Simulation summary

With r2SCAN+rVV10, we obtain for Sr4Zr4O11 [P1] a calculated maximum gap around the Fermi energy of 2.815 eV and a calculated HOMO-LUMO gap of 0.619 eV.
With HSE06+D3(BJ), we obtain for In9Ga3SbSe11 [Cm] (close pair) a calculated maximum gap around the Fermi energy of 1.052 eV and a calculated HOMO-LUMO gap of 1.052 eV.
With DFT (PBEsol), we obtain for germanium on the phosphorus site (site 2 of 4) in a sheet of SiP2 (1 in 32) a calculated maximum gap around the Fermi energy of 0.683 eV and a calculated HOMO-LUMO gap of 0.058 eV.
Calculations on Mg3MnN3 [P-3] with mTASK yield a calculated maximum gap around the Fermi energy of 0.797 eV and a calculated HOMO-LUMO gap of 0.797 eV.
With hybrid DFT (HSE06), we obtain for Sb substituting for Mg in MgVO3 [Cmcm] (25% Sb) (remark: doubtful) a calculated maximum gap around the Fermi energy of 2.901 eV.
Calculations on titanium on the aluminum site in Ga3AlP3Sb [Amm2] (1 in 4) with hybrid DFT (HSE06) (remark: doubtful) yield a calculated maximum gap around the Fermi energy of 0.976 eV.
With hybrid DFT (HSE06), we obtain for mercury on the zinc site in magnesium zinc oxide Mg5ZnO6 [P-3m1] (1 in 4) a calculated maximum gap around the Fermi energy of 3.934 eV and a calculated HOMO-LUMO gap of 3.934 eV.
Experimentally, undoped Mg3Al2Si3O12 (pyrope, Ia-3d) has a band gap of 8.7 eV (300 K, normal-incidence specular reflectance). Calculations on a neutral vacancy on the oxygen sublattice in Mg3Al2Si3O12 garnet (80-atom cell) with hybrid DFT (HSE06) yield a calculated maximum gap around the Fermi energy of 4.777 eV and a calculated HOMO-LUMO gap of 4.777 eV.
Calculations on bromine on the selenium site in SrLaAsSe [R3m] (1 in 7) with hybrid DFT (HSE06) yield a calculated maximum gap around the Fermi energy of 1.419 eV and a calculated HOMO-LUMO gap of 0.000 eV.
Experimentally, undoped Cu2ZnSnSe4 (I-4) has a band gap of 1.0 eV. Calculations on iron on the copper site in stannite-type Cu2ZnSnSe4 (1 in 10) with hybrid DFT (HSE06) (remark: doubtful: the moment doesn't fit the electron count, so bands are partly filled on this k-mesh) yield a calculated maximum gap around the Fermi energy of 0.512 eV, a calculated HOMO-LUMO gap of 0.000 eV, a net spin magnetic moment per cell of 3.75 μ_B and a largest local spin magnetic moment μ_spin of 3.488 μ_B.
With DFT (LDA), we obtain for arsenic on the phosphorus site in Ag2HPS4 [P1] (1 in 4) a calculated maximum gap around the Fermi energy of 1.188 eV and a calculated HOMO-LUMO gap of 1.188 eV.
With hybrid DFT (HSE06), we obtain for the magnesium mercury sulfide Mg3HgS4 [Cmmm] a calculated maximum gap around the Fermi energy of 1.144 eV and a calculated HOMO-LUMO gap of 1.144 eV.